DFT results

Calculations on V2Pd2Ga (I4/mmm) with PBE yield a density of 8.87 g/cm³, an energy above competing phases of 91 meV/atom, a cohesive energy of 4.45 eV/atom and a states at Fermi level of 0.86 per eV per atom.
With r²SCAN, of the electrons alone, at long wavelengths, we obtain for La₂Zr₂O₇ (Fd-3m) a refractive index of 2.113 and a birefringence of 0.000.
Calculations on KTi₃TaO₉ (Pmn2₁) with r2SCAN yield a net moment of 0.00 μB per atom.
Calculations on β-brass (CuZn) (Pm-3m) with r²SCAN+rVV10 yield a least plasma energy over polarisations of 9.91 eV, a share of sunlight that a flat surface absorbs of 15 %, a plasmonic quality −ε1/ε2 at 532 nm of 7.52, a reflectance at 532 nm of 91 %, a transmittance of daylight through a film 10 nm thick of 70 % and a contrast of the reflectance between polarisations at 532 nm of 0 points.
With r²SCAN+rVV10, we obtain for Ba₄Ag₃ (I-43d) a net moment of 0.00 μB per atom.
Calculations on NbSe2Br2 (C2/m) with r²SCAN+D4 yield a mean electron mass within the layers of 1.05 mₑ.
With r2SCAN, we obtain for Li₂PtAl (F-43m) a volume of 13.6 Å³ per atom. Experimentally, it has a volume of 13.47 Å³/atom (diffraction).
With HSE06+D3, we obtain for ThZn2C2 (P-3m1) an energy of formation of 0.03 eV per atom.
With r2SCAN, we obtain for K₂Au (I4/mcm) a density of 3.76 g/cm³, an energy above competing phases of 37 meV/atom, a cohesive energy of 1.91 eV/atom and a states at Fermi level of 0.42 per eV per atom.
Calculations on ScAu2 (I4/mmm) (element: Au) with PBEsol, harmonic yield a lowest optical phonon at Γ (negative if imaginary) by PBEsol of 98 cm⁻¹, a highest phonon at Γ without the LO shift by PBEsol of 217 cm⁻¹, a lowest phonon among the waves that double the cell (negative if imaginary) by PBEsol of 34 cm⁻¹, a most imaginary phonon (negative, or 0 if there is none) by PBEsol of 0 cm⁻¹, a top of the phonon spectrum by PBEsol of 267 cm⁻¹ and a mean phonon frequency by PBEsol of 132 cm⁻¹.
Calculations on rock salt YBi with phonons alone in r²SCAN, at 300 K yield a mean free path of electrons at 300 K in r2SCAN of 32.1 nm.
With r²SCAN+rVV10, we obtain for Hg2WO4 (P2/c) a volume of 16.3 Å³ per atom.
Calculations on LaLuAg₂Te₄ (Cmm2) with r²SCAN, of the electrons alone, at long wavelengths yield a birefringence of 0.181 and a refractive index of 3.079.
Calculations on Ge₂SeBr₂ (Pmn2₁) with r²SCAN+rVV10 yield a density-of-states mass of the electrons of 1.23 mₑ, an electron mass in the lightest direction of 0.30 mₑ, an electron mass in the heaviest direction of 8.08 mₑ, an electrons' distance to the next band at their edge of 0.00 eV, a density-of-states mass of the holes of 1.30 mₑ and a hole mass in the lightest direction of 0.23 mₑ.
With r²SCAN+rVV10, we obtain for KTlTe₂ (I4/mcm) a lowest optical vibration of 32 cm⁻¹ and a highest vibration at Γ, with the longitudinal shift of 153 cm⁻¹.
Calculations on ZnInPO4 (Pna21) with r²SCAN+rVV10 yield a volume of 14.7 Å³ per atom.
Calculations on LuTaN₂ (P6₃/mmc) with HSE06 yield a calculated least direct gap of 0.71 eV.
With r²SCAN, with a core hole, we obtain for TiTcH (P4/mmm) (element: Ti) a mean Ti 2p3/2 binding energy with a core hole of 454.44 eV and a range of the Ti 2p3/2 binding energies over the sites of 0.00 eV.
Calculations on Ac₂NiPd (Amm2) with r2SCAN yield a volume of 26.9 Å³ per atom.
Calculations on KHCO₃ (P1) with r2SCAN yield a volume of 13.3 Å³ per atom.
With r²SCAN+rVV10, we obtain for Cs₂SiH₆ (Fm-3m) an energy of formation of -0.31 eV per atom.
With r²SCAN+rVV10, we obtain for NaZrNSe (Pmmn) a volume of 18.5 Å³ per atom.
Calculations on TiSiAs₄O₁₄ (C2) with HSE06 yield a calculated band gap of 5.02 eV.
Calculations on PtZnSi (Pnma) with r2SCAN yield a net moment of 0.00 μB per atom.
With r2SCAN, we obtain for MgCoB (Pnma) a calculated band gap of 0.00 eV.
Calculations on CaCl2F12 (P4/nbm) with r2SCAN yield a density of 2.74 g/cm³, an energy above competing phases of 155 meV/atom and a cohesive energy of 2.24 eV/atom.
Calculations on LiRaF3 (P63/mmc) with HSE06 yield a calculated least direct gap of 9.36 eV and a calculated band gap with spin-orbit coupling of 9.16 eV.
Calculations on Ti₄Mo₂ZnGe (R3m) with r2SCAN yield a net moment of 0.14 μB per atom.
Calculations on K₂SnTe₅ (I4/mcm) with r²SCAN+rVV10 yield a density of 5.03 g/cm³, an energy above competing phases of -20 meV/atom and a cohesive energy of 2.88 eV/atom. When it is measured, the density is 5.02 g/cm³ (tetragonal, X-ray density).
Calculations on LiAs3O4Cl2 (P1) with HSE06 yield a calculated band gap of 3.85 eV.
With r²SCAN, of the electrons alone, at long wavelengths, we obtain for Ruddlesden-Popper Ba₃Zr₂S₇ (I4/mmm) a birefringence of 0.122 and a refractive index of 2.661.
Calculations on LaTcSi (P4/nmm) with PBEsol with the coupling to phonons yield a Sommerfeld coefficient γ of 6.97 mJ/(mol K²).